Q: What does r2SCAN+D3(BJ) give for HfTiSe4 (C2/m) (remark: doubtful: the gap is so narrow that the bands may be crossed or inverted)?
A: The theoretical Eg (direct) is 0.074 eV.

Task: estimate the HSE06 result for the Ga2MgGeN4(100) surface (I-42m, no. 121) (11.4 Å slab).
Answer: theoretical Eg (direct) 1.007 eV

Q: What does HSE06 give for the Zn2Ca3As4(010) surface (C2/m, no. 12) (6.2 Å slab) (remark: doubtful: the gap is so narrow that the bands may be crossed or inverted)?
A: The theoretical Eg (direct) is 0.166 eV.

Task: estimate the HSE06 result for the Zn3Cd2S5(100) surface (C2, no. 5) (13.2 Å slab).
Answer: theoretical Eg (direct) 2.183 eV

Task: estimate the HSE06 result for the Sc2GeTe(11-20) surface (R3m, no. 160) (4.0 Å slab).
Answer: theoretical Eg (direct) 0.513 eV

Task: estimate the HSE06 result for the BeGeN2(010) surface (Pna2_1, no. 33) (8.9 Å slab).
Answer: theoretical Eg (direct) 3.861 eV
Experimentally, bulk BeGeN2 (Pmc21) has a band gap of 4.9 eV (powder, diffuse reflectance).

Q: What does HSE06 give for the beryllium diphosphide(100) surface (P2_1/c, no. 14) (7.9 Å slab)?
A: The theoretical Eg (direct) is 1.949 eV.

Q: What does HSE12 give for Hf3S5Te (P31m)?
A: The theoretical Eg (direct) is 2.256 eV and the hole conductivity effective mass (directional harmonic mean) is 0.384 m₀.

Q: What does HSE06 give for the GaIn4As2Sb3(100) surface (I-4m2, no. 119) (8.9 Å slab)?
A: The theoretical Eg (direct) is 1.029 eV.

Task: estimate the HSE03 result for the barium bismuth oxyborate(110) surface (C2/m, no. 12) (9.5 Å slab).
Answer: theoretical Eg (direct) 3.575 eV

Q: What does HSE06+D3 give for a freestanding sheet of ZrHf2S2Se4 (C2/m, no. 12) (1-layer-thick film)?
A: The theoretical Eg (direct) is 1.493 eV and the hole conductivity effective mass (directional harmonic mean) is 0.209 m₀.

Task: estimate the HSE06 result for TaFr2OCl5 (I4mm, no. 107).
Answer: theoretical Eg (direct) 4.255 eV and hole conductivity effective mass (directional harmonic mean) 2.366 m₀

Q: What does HISS give for the AlB5N6(100) surface (C2, no. 5) (4.0 Å slab)?
A: The theoretical Eg (direct) is 2.452 eV.

Task: estimate the HSE06 result for ZnCs2Si (Cmcm, no. 63).
Answer: theoretical Eg (direct) 1.054 eV

Task: estimate the HLE16 result for a freestanding sheet of Sb4STe5 (C2/m, no. 12) (1-layer-thick film).
Answer: theoretical Eg (direct) 1.250 eV

Task: estimate the HSE06 result for the calcium metagermanate(11-20) surface (R-3, no. 148) (5.2 Å slab).
Answer: theoretical Eg (direct) 4.742 eV

Task: estimate the HSE12 result for diarsenic trioxide (P2_1, no. 4).
Answer: theoretical Eg (direct) 5.174 eV
As measured, As2O3 (monoclinic, P21/c) has a band gap of 4.0 eV.

Task: estimate the PBEsol result for a (001) film of AuBiO2 (about 12 Å thick (on the ordered crystal's own axes), with Sb for the outermost Bi).
Answer: theoretical Eg (direct) 1.773 eV

Task: estimate the HISS result for the (010) surface of Ga4AlAsSb4 (Cm) (4.3 Å film).
Answer: theoretical Eg (direct) 2.188 eV

Task: estimate the PBEsol result for the Mg2CaS3(010) surface (Immm, no. 71) (8.1 Å slab).
Answer: theoretical Eg (direct) 3.107 eV

Q: What does HISS+SOC give for Bi2Ba4S (C2/m, no. 12)?
A: The theoretical Eg (direct) is 0.604 eV.

Task: estimate the HSE06 result for Ga3NP2 (I-4m2, no. 119).
Answer: theoretical Eg (direct) 1.106 eV and median of the energy distribution of optical transitions 5.789 eV

Q: What does PBEsol give for the CaC2-type barium dioxide(100) surface (20.8 Å slab)?
A: The theoretical Eg (direct) is 1.847 eV.

Task: estimate the vdW-DF-cx result for the La3NPBi(010) surface (P2_1/m, no. 11) (8.6 Å slab).
Answer: theoretical Eg (direct) 0.687 eV

Q: What does HSE06 give for Al4InPSb4 (I-4, no. 82)?
A: The theoretical Eg (direct) is 2.012 eV.

Q: What does HSE06 give for a (010) surface slab of MgSiPAs (approximately 8 Å in thickness, {110}-oriented with respect to the parent tetragonal axes)?
A: The theoretical Eg (direct) is 1.585 eV.

Task: estimate the HISS result for the LaNaRb2F6(100) surface (I4/m, no. 87) (12.7 Å slab).
Answer: theoretical Eg (direct) 7.556 eV

Q: What does HSE06 give for HfGeN2O (Cc, no. 9)?
A: The theoretical Eg (direct) is 4.824 eV.

Task: estimate the r²SCAN result for the (100) surface of Na2ZnPH (P21/m) (6.0 Å film).
Answer: theoretical Eg (direct) 1.230 eV

Task: estimate the TM result for the GaInS2Se(010) surface (Cm, no. 8) (5.7 Å slab).
Answer: theoretical Eg (direct) 1.935 eV

Q: What does HSEsol give for the α-ruthenium tetraphosphide(010) surface (P2_1/c, no. 14) (7.0 Å slab)?
A: The theoretical Eg (direct) is 0.830 eV.
In experiments on bulk RuP4 (r, CdP4 type, P21/c), the band gap is 0.38 eV (powder, 300 to 500 K, thermal gap, twice the resistivity activation energy, resistivity vs temperature).

Q: What does PBEsol give for the In2PAs(010) surface (Pmn2_1, no. 31) (17.0 Å slab)?
A: The theoretical Eg (direct) is 0.638 eV.